- ordered Ga2Se0.5S2.5 [Pmm2, #25]: r²SCAN+rVV10 volume per atom 21.9 Å^3/atom
- FeCo2Si2 [I4/mmm]: DFT (PBE) magnetic moment 0.00 Bohr magnetons per atom
- potassium manganese fluoride (KMnF4) [P-1, #2]: DFT (PBEsol) magnetic moment 0.00 Bohr magnetons per atom
- Li2C2O4 [P-1, #2]: G0W0 with the Bethe-Salpeter equation (from r²SCAN) (remark: estimated for the indirect exciton, with the direct one at 4.39 eV) calculated Eg^opt (G0W0+BSE) 4.13 eV
- sodium barium sulfide (Na4Ba3S5) [R-3m, #166]: r²SCAN+rVV10 magnetic moment 0.00 Bohr magnetons per atom
- Sr3Co2O4Cl2 [I4/mmm, #139]: r²SCAN+U heat of formation -2.35 eV atom⁻¹
- SrCl2·2H2O [C2/c, #15]: r²SCAN+D3 volumetric mass density 2.73 g/cm^3, energy above the convex hull of competing phases -21 meV atom⁻¹; vs expt.: density = 2.67 g/cm³
- GdBO3 [P21/m]: DFT (r2SCAN) maximum local magnetic moment 6.86 μ_B, net magnetization 0.00 T, energy of the lowest non-ferromagnetic order relative to the ferromagnetic state 0.0 meV per magnetic atom; vs expt.: GdBO3 (C2/c): saturation moment per atom = 1.32 μB (powder, 2 K, magnetisation saturated in 9 T)